Crystal	Space group	Case	observed	Theory	Remark	Result
V2NbMo	P4/mmm	-	-	LDA	-	DOS near E_F (about ±0.2 eV) 1.311 states/eV per atom; ⟨v_F⟩ 3.997 10⁵ m/s
LiPbRhTi	F-43m	-	-	PBEsol	-	m_e* 1.00 m0
TiZrInGa	P4mm	-	-	PBEsol	-	room-temperature resistivity 21 μΩ cm
Mo3RuW2	P4/mmm	-	-	r²SCAN	-	average volume per atom 15 Å^3/atom
GaSiTi4	I422	-	-	PBEsol	-	C33 262.8 GPa; C44 105.1 GPa; Poisson's ratio (Voigt–Reuss–Hill average) 0.250; polycrystalline longitudinal sound velocity 6.906 km/s; v_t (polycrystal) 3.987 km/s; θ_D from elastic constants 527.4 K
GaMoPd	P-6m2	-	-	r²SCAN	-	ΔE_f -0.1 eV per atom
N2SrTi	P4/nmm	-	-	r²SCAN	-	average volume per atom 15 Å^3/atom
Zn3Y6Al2In	Immm	-	-	HSE12s	-	average volume per atom 24 Å^3/atom
TaNb2W3C3	P3m1	-	-	rSCAN	-	DOS near E_F (about ±0.2 eV) 0.338 states/eV per atom
AsBe2Ge2P3	C2	-	-	r²SCAN	-	m_e* 0.35 m0
AsBa2	I4/mmm	biaxial ε_∥ = +3%, (100) plane	-	optB88-vdW	-	DOS near E_F (about ±0.2 eV) 0.611 states/eV per atom
CuGa2S4	I-4	-	-	r²SCAN	-	DOS near E_F (about ±0.2 eV) 0.859 states/eV per atom
LaCuOS (lanthanum copper oxysulfide)	P4/nmm	under 5 GPa	-	r²SCAN	-	min. optical phonon freq. at Γ (imag. as negative) 74.29 cm-1; average high-frequency dielectric constant 6.788; n_avg (long-wavelength limit, mean over directions) 2.605
Br6MgNa2Sn	R3	-	-	vdW-DF	doubtful	m_e* 0.90 m0
GaPtZr	P63/mmc	+1.5% strain along [11-20], no Poisson relaxation	-	HSE06	-	min. optical phonon freq. at Γ (imag. as negative) 45.83 cm-1
Ag3AlLa2	Cm	-	-	PBEsol	without LO-TO splitting	ω_max(Γ) 255 cm-1
NaSeTeY	I212121	-	-	r²SCAN	doubtful: it relaxed to a cell whose proportions differ from the given one's by over 8%	average volume per atom 34 Å^3/atom
FeCo2NiN	P4/mmm	on the lattice of FeCo2PdN	-	HSE06	-	calculated bandgap 0.0 eV
Mg4Zn2S3Se3	P3m1	on the lattice of Cd4Zn2S3Se3	-	r²SCAN	-	calculated bandgap 2.3 eV
InPS4	I-4	-	band gap 3.44 eV	DD-r2SCANH	-	calculated lowest direct bandgap 4.123 eV
γ-titanium aluminide	P4/mmm	-	-	PBEsol+DMFT	-	long-time d-shell moment in the paramagnet (maximum over sites) 0.308 Bohr magnetons; maximum equal-time d-shell moment 1.661 Bohr magnetons; m*/m_band 1.313
GaInTe	P3m1	uniaxial [0001] strain of -2%	-	AM05	-	DOS near E_F (about ±0.2 eV) 0.311 states/eV per atom; ⟨v_F⟩ 7.582 10⁵ m/s
Y3Zr	Pm-3m	-	-	rSCAN	doubtful: it includes the strain energy of another functional's geometry	ΔE_f 0.1 eV per atom
B2GeMgO6	R-3	biaxial ε_∥ = +4.5%, (11-20) plane	-	LDA	-	calculated lowest direct bandgap 4.034 eV